First-principles data

compound; space group; case; functional; remark; result; measured
Si₂C (disilicon carbide); P2₁, No. 4; -; r²SCAN; -; "ρ 2.85 g/cm^3; cohesive energy 5.26 eV per atom; density of states at the Fermi level 0.07 per eV per atom"; -
BaBi₂OF₁₀; P1̄, No. 2; -; r²SCAN+rVV10; -; bulk modulus K 43 GPa; -
SrLaC₄; P2/c, No. 13; -; r²SCAN; -; cell volume per atom 18.0 Å³ per atom; -
MnSnGeO₆; P312, No. 149; temperature: 300; r²SCAN+U; without scattering by spins; "largest principal value of the r2SCAN+U BTE lattice thermal conductivity tensor at 300 K 30.26 W/m-K; r2SCAN+U BTE mean phonon thermal conductivity at 300 K neglecting phonon-isotope scattering 31.16 W/m-K; lattice thermal conductivity along the a axis at 300 K from the Boltzmann transport equation with r2SCAN+U 30.26 W/m-K; lattice thermal conductivity along the b axis at 300 K (BTE, r2SCAN+U) 30.26 W/m-K; phonon thermal conductivity in the c direction at 300 K from the BTE with r2SCAN+U force constants 29.72 W/m-K"; -
Fe₃N (triiron nitride); C222₁, No. 20; -; r²SCAN; -; "largest atom-resolved magnetic moment 2.55 μ_B; J_s 0.00 T; Fermi-level spin polarization magnitude 0.00 %; energy gain of the FM state over the most stable alternative spin configuration -28 meV per magnetic atom"; "Fe3N (P6322): ordered moment 2 μB (powder, for Fe, SQUID magnetometry); Fe3N (ε, P6322): saturation magnetisation 1.407 T (298 K)"
ordered ZnTe₀.₇₅S₀.₂₅; Pmn2₁, No. 31; -; r²SCANh; -; "computed minimum direct band gap 2.42 eV; computed band gap including spin-orbit coupling 2.22 eV; ρ 5.38 g/cm^3; energy relative to the most stable decomposition products 30 meV atom⁻¹"; -
ScHfCo₄; F4̄3m, No. 216; -; r²SCAN; -; total magnetic moment per atom 0.69 μB/atom; -
ScTe₂; P3̄m1, No. 164; -; r²SCAN+D4; -; computed band-gap energy 0.00 eV; -
TaVSi; Pnma, No. 62; -; r²SCAN; -; total magnetic moment per atom 0.00 μB/atom; -
NaPb₂IO₆; Pa3̄, No. 205; -; r²SCAN; -; "shear modulus 31 GPa; elastic modulus 78 GPa"; -
Hg2Ni3TeO8; P2/c; -; r²SCAN+U; -; "shear modulus 26 GPa; elastic modulus 71 GPa"; -
(103) Ba₂CaZn₂As₂F₄ surface; I4/mmm, No. 139; -; r²SCAN; -; surface formation energy 0.54 J/m2; -
La₃AlTe₆; Cmc2₁, No. 36; temperature: 300; Boltzmann equation in r²SCAN; -; "average lattice thermal conductivity at 300 K from the Boltzmann transport equation with r2SCAN 1.40 W/m-K; r2SCAN BTE phonon thermal conductivity κ_ph in the direction of poorest heat conduction at 300 K 1.22 W/m-K; r2SCAN Boltzmann-transport lattice thermal conductivity anisotropy (highest/lowest direction) at 300 K 1.22; mean relative phonon linewidth at 300 K (BTE, r2SCAN) 1.30 %; off-diagonal share of the lattice thermal conductivity at 300 K from r2SCAN Boltzmann transport 8.44 %"; -
Pd₅Au₇; Cmmm, No. 65; -; r²SCAN; -; total magnetic moment per atom 0.00 μB/atom; -
Mg₂Ga₂SeS₄; P3̄m1, No. 164; bands: hse06, direction: fastest, kelvin: 600, field: 100, length: 50; ensemble Monte Carlo (on r²SCAN's valleys corrected by HSE06); -; "electron peak velocity v_peak at 600 K 1.20 10⁷ cm/s; field E at which electron v_d reaches 90% of v_max at 600 K 98 kV/cm; electron drift velocity reduction from E_peak to 2E_peak (T = 600 K) 18 %; electron drift velocity v_d (E = 100 kV/cm, T = 600 K) 1.09 10⁷ cm/s; average electron energy at 100 kV/cm and 600 K 0.189 eV; average electron velocity over the first 50 nm at 100 kV/cm and 600 K 1.05 10⁷ cm/s"; -
HfO₂ (hafnium dioxide); P4₂/mnm, No. 136; temperature: 300; Boltzmann equation in PET-MAD, on a structure that the potential relaxed and DFT didn't; -; "off-diagonal share of the lattice thermal conductivity at 300 K in an MLIP-based BTE calculation 0.97 %; proportion of heat-carrying phonon scattering due to 4-phonon interactions at 300 K (Peierls-Boltzmann equation, machine-learning force field) 4.6 %; cutoff MFP giving half of the total lattice thermal conductivity at 300 K by the BTE with a machine-learned force field 41.3 nm; κ_lat (a axis, 300 K, MLIP-BTE) 21.96 W/m-K; lattice thermal conductivity along the b axis at 300 K from the Boltzmann transport equation with a machine-learning potential 21.96 W/m-K; lattice thermal conductivity along the c axis at 300 K (BTE, MLIP) 31.18 W/m-K"; "HfO2 (monoclinic, P21/c): thermal conductivity 1.67 W/(m K) (311 K); HfO2 (phase not stated): thermal conductivity 1.14 W/(m K) (298 to 698 K)"
CaHfTeO6; P312; wavelength: 193, thickness: 2000, diameter: 80, bias: 5, gap: HSE06, bands: semilocal; a photodiode's simulation (drift-diffusion, with HSE06's gap and AMSET on r²SCAN's bands); -; "photodiode 3 dB bandwidth 3.28 GHz; QE at 193 nm 100 %; bandwidth × quantum efficiency 3.28 GHz; photodiode saturation current density 271.8 A/cm²"; -
La₈Mg₂P₃S₆; P2/m, No. 10; -; r²SCAN+rVV10, from the optical spectrum; -; intraband plasma frequency 3.08 eV; -
MoRuGe₄; Cm, No. 8; -; HSE06; -; heat of formation -0.16 eV per atom; -
cubic perovskite strontium metasilicate; -; -; HSE06; -; heat of formation -2.82 eV per atom; SrSiO3 (C2/c): formation enthalpy -371.2 kcal/mol (single crystal, 298 K)
Cu₃H₂; R3̄c, No. 167; -; r²SCAN; -; "ρ 8.05 g/cm^3; energy relative to the most stable decomposition products 184 meV atom⁻¹; cohesive energy 3.09 eV per atom; density of states at the Fermi level 0.15 per eV per atom"; -
Sc₂ZrO₅; Cmcm, No. 63; temperature: 300; HSE06; -; BTE-predicted c-direction phonon thermal conductivity κ_ph at 300 K in HSE06 14.92 W/m-K; -
BaMgSi; P4/nmm, No. 129; -; r²SCAN+rVV10; -; cell volume per atom 28.0 Å³ per atom; volume 27.88 Å³/atom (diffraction)
(0001) TbBiO₃ surface; R3̄, No. 148; -; r²SCAN; 4f levels left out; valence band maximum below the vacuum level 4.07 eV; -